HSE06 predicts that HfZrO₄ (Cmmm, #65) (at 3 GPa) has a computed bandgap energy of 5.24 eV. HSE06 predicts that MgCdS₂ (P-4m2, #115) (-1.2% biaxial strain in the (001) plane) has a computed bandgap energy of 3.01 eV. As measured, LiAlSe2 (Pna21) has a band gap of 3.6 eV (powder, optical band gap). r2SCAN0 gives LiAlSe₂ (I-42d, #122) a computed bandgap energy of 4.89 eV. As measured, unstrained C (diamond II, Fd-3m) has a band gap of 5.47 eV. GFN1-xTB (tight binding) gives diamond (C) (-1.5% biaxial strain in the (110) plane) a computed bandgap energy of 5.88 eV. HSE06 gives Ba4SnSiTe8 (Pm) a computed bandgap energy of 1.45 eV. Measurements on MgWO4 (P2/c) find an optical gap of 4.17 eV (at an unstated temperature, by ultraviolet–visible spectroscopy, on a sample made by solid-state reaction). DD-r2SCANH predicts that huanzalaite (MgWO₄) has a computed bandgap energy of 5.85 eV. HSE06 gives PdAuAgCu (P4mm, #99) a computed bandgap energy of 0.00 eV. v2-sregTM gives LiVF₆ (C2/m, #12) (+1.2% uniaxial strain along [001]) a computed bandgap energy of 3.21 eV. HSE06 predicts that CsSrH2F (P4/mmm) has a computed bandgap energy of 3.79 eV. HSE06 predicts that LaCuP (I4₁md, #109) (on the lattice of LaRhP) has a computed bandgap energy of 0.00 eV. Experiment gives PtTe2 (layered 1T, P-3m1) a band gap of 0.5 eV (monolayer, scanning tunneling spectroscopy). HISS gives 1T-PtTe₂ a computed bandgap energy of 0.00 eV. evGW0@r2SCAN predicts that Mg6SO3Se2 (P1) (at 6 GPa) has a computed bandgap energy of 4.96 eV. PBEsol predicts that LaMg2Si2 (I4/mmm) has a computed bandgap energy of 0.00 eV. B1WC gives stannite Ag₂CdSnSe₄ a computed bandgap energy of 0.65 eV. HSEsol+SOC predicts that K2Sr2AsP (P-4m2) has a computed bandgap energy of 1.66 eV. HSE06 predicts that GeSiC (P3m1, #156) (at 12 GPa) has a computed bandgap energy of 0.00 eV. In experiments on TeO3 (VF3-type rhombohedral (phase I, beta-TeO3), R-3c), the band gap is 3.25 eV (powder). HSE06 predicts that TeO₃ (Pnma, #62) has a computed bandgap energy of 2.93 eV. HSE06 predicts that Zr₂TiCu (P4/mmm, #123) (+3% biaxial strain in the (100) plane) has a computed bandgap energy of 0.00 eV. v2-sregTM gives MoAl (Pmma) a computed bandgap energy of 0.00 eV. In the lab, ZrSSe (P-3m1) shows a band gap of 1.46 eV (single crystal, n-type, approximate). HSE06+D3 predicts that ZrSSe (P2₁/m, #11) has a computed bandgap energy of 1.33 eV. PBEsol gives BaPdAs₂ (Cmcm, #63) a computed bandgap energy of 0.00 eV. HSE06 gives LaYO₂Se (I4mm, #107) a computed bandgap energy of 3.31 eV. In experiments on unstrained ZrNi2Sn (Heusler, Fm-3m), the band gap is 0 eV (a metal, no gap). WC predicts that ZrNi2Sn (P63/mmc) (on the lattice of ZrNi2Al) has a computed bandgap energy of 0.00 eV. HSE06 gives W₄Mo (Fmmm, #69) (+2.4% uniaxial strain along [010]) a computed bandgap energy of 0.00 eV.